Calculated properties

MgLa2Al (Fm-3m, no. 225), on the lattice of MgY2Al
functional: PBEsol
remark: without LO-TO splitting
top zone-centre optical mode: 248 1/cm

Ca3In2Al (Cmmm)
functional: HSE06
remark: without LO-TO splitting
top zone-centre optical mode: 216 1/cm

YNiB2 (Amm2)
functional: PBEsol
remark: without LO-TO splitting
top zone-centre optical mode: 1010 1/cm

Zr3Mo (Immm)
functional: HSE06
remark: without LO-TO splitting
top zone-centre optical mode: 207 1/cm

rutile-type ZrO2
functional: r2SCAN
remark: without LO-TO splitting
top zone-centre optical mode: 779 1/cm
expt.: ZrO2 (monoclinic, P21/c): highest zone-centre phonon 753 cm⁻¹ (powder, Raman spectroscopy)

Al5N2As3 (I-4m2, no. 119), on the lattice of Ga5N2As3
functional: r2SCAN
remark: without LO-TO splitting
top zone-centre optical mode: 544 1/cm

Fr6H2BrCl3 (Cm, no. 8), -1.5% biaxial strain in the (100) plane
functional: r2SCAN
remark: without LO-TO splitting
top zone-centre optical mode: 562 1/cm

LuAuTe2 (R-3m, no. 166)
functional: PET-OMat-S (machine-learned potential)
remark: without LO-TO splitting
top zone-centre optical mode: 194 1/cm